{"compound": "Re2O2BrCl3", "space_group": "C2", "method": "r2SCAN+rVV10", "density [g/cm³]": 6.340, "mean distance to the nearest neighbour [Å]": 2.154, "lattice constant a [Å]": 5.253, "lattice constant b [Å]": 11.21, "lattice constant c [Å]": 5.256, "β of the conventional cell [°]": 90.04}
{"compound": "HfWMn4", "space_group": "F-43m", "method": "DFT-LDA", "density of states within about 0.2 eV of the Fermi level [states/eV per atom]": 1.635}
{"compound": "C25H20BrNO3", "space_group": "P1", "method": "HSE06+D3(BJ)", "calculated band gap [eV]": 4.2}
{"compound": "calcium magnesium hafnium oxide CaMg2Hf9O3", "space_group": "P-3m1", "method": "DFT-LDA", "density of states within about 0.4 eV of the Fermi level [states/eV per atom]": 0.748}
{"compound": "cesium thallium selenide CsTlSe", "space_group": "P4/nmm", "method": "SCAN", "volume [Å³ per atom]": 39}
{"compound": "corundum-type dititanium trioxide", "system": "uniaxial strain ∥ [1-100]: +1.5%", "method": "DFT (PBEsol)", "volume [Å³ per atom]": 10, "lab value": "unstrained Ti2O3 (R-3c): volume 10.53 Å³/atom (diffraction)"}
{"compound": "CsRb3Mg2Sn2 intermetallic", "space_group": "Pm", "method": "PET-OMAD-S (machine-learned potential)", "lowest optical phonon at the zone centre (negative if imaginary) [cm⁻¹]": 40.64}
{"compound": "Heusler TiCo2Al", "space_group": "Fm-3m", "method": "DFT (PBEsol)", "net magnetic moment [μB per atom]": 0.2, "lab value": "saturation moment per atom 0.175 μB (L2_1)"}